DFT results

- MnP-type iron monoarsenide: PBEsol max. atomic spin moment m_s 0.910 μB; vs observed: ordered moment 0.5 μB (MnP type, for Fe, double-helical magnetic order)
- InCu7O4 [P2/m]: PBEsol (remark: doubtful) heat of formation -0.42 eV/atom
- monoclinic V3GeO8 [C2, monoclinic]: PBE+U cell volume per atom 9.6 Å^3/atom
- hexagonal InGaSe2 [P-6m2, hexagonal]: PBEsol+D3(BJ)-ATM heat of formation -0.46 eV/atom
- trigonal NaBiSeTe [P3m1, trigonal]: PBE cell volume per atom 37.0 Å^3/atom
- L10 AuAg, +3% uniaxial strain along [100]: PBE+D3(BJ) density of states N(E) averaged over approximately E_F ± 0.2 eV 0.267 states/eV per atom, mean magnitude of the group velocity on the Fermi surface 12.84 10⁵ m/s, strain-induced change in total energy 3.706 meV/atom, uniaxial stress (tension positive) 2.138 GPa
- trigonal HgCd7S6Te2 [P3m1, trigonal]: Stillinger-Weber (force field) bulk modulus 57 GPa
- monoclinic TiCrN2 [P2/m, monoclinic]: MACE-MPA-0 (machine-learned potential) heat of formation -1.09 eV/atom
- monoclinic FeNiCl4 [C2/m, monoclinic], +1.6% uniaxial strain along [010], other dimensions held: rev-vdW-DF2 average nearest-neighbor distance 2.410 Å, shortest bond length from Cl to its first coordination sphere 2.402 Å, maximum first-shell Cl–neighbour separation r_max 2.458 Å
- hexagonal MgMoN2 [P63/mmc, hexagonal]: AM05 calculated smallest valence-to-conduction band gap at the same k-point 1.918 eV
- NbPt3S6Se2 [P2/m], -3% biaxial strain in the (100) plane: PBE+D3(BJ) (remark: doubtful) density of states N(E) averaged over approximately E_F ± 0.4 eV 0.341 states/eV per atom, strain-induced change in total energy 13.79 meV/atom
- orthorhombic Ca2ZrTiO6 [Amm2, orthorhombic]: PBE minimum optical phonon frequency ω_min at the Γ point (imaginary modes negative) -74.57 cm⁻¹, one-third of the trace of the high-frequency dielectric tensor 4.340, long-wavelength refractive index n_∞ averaged over polarisation directions 2.083
- orthorhombic Hf2SnGeO8 [Immm, orthorhombic], +2.4% uniaxial strain along [100], other dimensions held: HSE06@PBE calculated smallest valence-to-conduction band gap at the same k-point 3.575 eV
- CuPt-ordered Ga2PAs [R3m]: PBEsol E − E(P-4m2 ordering) 1.656 meV/atom
- trigonal PbZnS2 [P3m1, trigonal]: PBEsol cell volume per atom 25.4 Å^3/atom
- hexagonal Ta2NbN3 [P-6, hexagonal], -2% biaxial strain in the (10-10) plane: PBE (remark: doubtful: the average over energy may be far from the value at the Fermi level itself, and can even change the other way) density of states N(E) averaged over approximately E_F ± 0.2 eV 0.107 states/eV per atom
- trigonal YGe2SbTe5 [P3m1, trigonal]: rev-vdW-DF2 calculated bandgap energy 0.50 eV
- cubic indium mononitride: PBEsol polycrystalline shear modulus in the Voigt-Reuss-Hill approximation 52.81 GPa, E_Hill 140.3 GPa, total energy per atom referenced to the wurtzite (B4) structure 11.06 meV/atom, ν_VRH 0.328, Vickers hardness H_V from an empirical formula 7.974 GPa, longitudinal wave velocity of the polycrystalline aggregate 5.455 km s⁻¹; vs observed: InN (P63mc): Vickers hardness 11.2 GPa
- fluorite-type cobalt disilicide, at 10 GPa: r2SCAN cell volume per atom 11.9 Å^3/atom; vs observed: CoSi2 (Fm-3m) at ambient pressure: volume 12.87 Å³/atom (diffraction)
- WSSe, isolated sheet: revPBE minimum optical phonon frequency ω_min at the Γ point (imaginary modes negative) 195.2 cm⁻¹
- orthorhombic Cs3KRb2Cl3Br3 [Cmm2, orthorhombic], +2.4% biaxial strain in the (010) plane: PBE maximum first-shell Rb–neighbour separation r_max 4.439 Å, perpendicular strain ε_⊥ along the (010) normal -1.989 %
- monoclinic Cd2CoWO6 [P21/c, monoclinic]: PBE+U max. atomic spin moment m_s 2.740 μB
- rhombohedral calcium subnitride (Ca2N) [R-3m, rhombohedral]: PBE+D3(BJ) minimum optical phonon frequency ω_min at the Γ point (imaginary modes negative) 170.5 cm⁻¹
- tetragonal TaZrN [P4/nmm, tetragonal]: PBEsol density 10.95 g/cc, average nearest-neighbor distance 2.203 Å, cell length a 3.079 Å, unit-cell parameter c 9.158 Å, average first-shell bond length around the Zr site 2.245 Å
- ZrSi2N4 [I-42d]: SevenNet-0 (machine-learned potential) cell volume per atom 10.8 Å^3/atom
- Li2MgZnH6 [Fm-3m]: PBEsol calculated bandgap energy 0.52 eV
- rhombohedral magnesium tin nitride (MgSnN2) [R3m, rhombohedral], on the lattice of MgGeN2: LDA (remark: doubtful) minimum optical phonon frequency ω_min at the Γ point (imaginary modes negative) 93.81 cm⁻¹
- CaCl2-type CaBr2 [Pnnm], +2.4% biaxial strain in the (100) plane: MACE-MPA-0 (machine-learned potential) (remark: without LO-TO splitting) maximum zone-center phonon frequency (no LO-TO splitting) 189 cm⁻¹
- Rb2TlFeF6 [Fm-3m]: r2SCAN max. atomic spin moment m_s 4.270 μB
- cubic SnSiO4 [F-43m, cubic], at 1.5 GPa: PBEsol cell volume per atom 22.1 Å^3/atom
- monoclinic Sc2BiCoO6 [Cc, monoclinic]: PBE+U heat of formation -2.60 eV/atom
- tetragonal bismuth oxyselenide (Bi2O2Se) [I4/mmm, tetragonal], -3% uniaxial strain along [001]: PBEsol cell volume per atom 17.9 Å^3/atom; vs observed: unstrained Bi2O2Se (I4/mmm): volume 18.49 Å³/atom (diffraction)